Computed values

PET-OMat-S (machine-learned potential) predicts that ZrCrSi₄C₆ (space group Pmm2) has a mean atomic volume of 11.5 Å^3/atom. MACE-MPA-0 (machine-learned potential) gives La₂DyAg (space group I4/mmm) a mean atomic volume of 30.7 Å^3/atom. rMS-RPBEl predicts that barium titanium selenide (space group P6₃/mmc) (under uniaxial strain of -2% in the [0001] direction) has a mean atomic volume of 26.7 Å^3/atom. LDA+SOC gives CuAl₈ (space group I4/mmm) a mean atomic volume of 15.1 Å^3/atom. LDA gives BeCu₂GeSe₄ (space group I4̄) a mean atomic volume of 19.3 Å^3/atom. PBEsol gives Sc₆C (space group P3̄1m) a mean atomic volume of 21.3 Å^3/atom. PBEsol predicts that Co₃Ni₄ (space group I4/mmm) (P = 4 GPa) has a mean atomic volume of 10.2 Å^3/atom. SevenNet-l3i5 (machine-learned potential) gives TaNb₂Mo₈ (space group C2/m) a mean atomic volume of 16.4 Å^3/atom. r2SCAN+D3(BJ) predicts that GaAs₅Se₆Te₃ (space group P3m1) (biaxially strained by +1.5% in the (0001) plane) has a mean atomic volume of 24.6 Å^3/atom. PET-OMat-S (machine-learned potential) gives ZnNiO₂ (space group Pmmm) a mean atomic volume of 9.8 Å^3/atom. PBEsol gives Mn₂NiMg₃ (space group P4/mmm) a mean atomic volume of 15.3 Å^3/atom. PBEsol gives stannite-type Cu₂CdSiTe₄ (biaxially strained by -4.5% in the (100) plane) a mean atomic volume of 26.2 Å^3/atom. PET-OMat-S (machine-learned potential) gives Co₂Cu₅ (space group R3̄m) a mean atomic volume of 11.5 Å^3/atom. In the lab, unstrained K4CdCl6 (R-3c) shows a volume of 28.41 Å³/atom (diffraction). r2SCAN predicts that potassium hexachlorocadmate (space group R3̄c) (biaxially strained by -1.5% in the (0001) plane) has a mean atomic volume of 28.1 Å^3/atom. PBEsol gives Rb₄HClBr₂ (space group P2/m) a mean atomic volume of 35.8 Å^3/atom. PBEsol predicts that CuSiSbS (space group R3m) has a mean atomic volume of 21.4 Å^3/atom.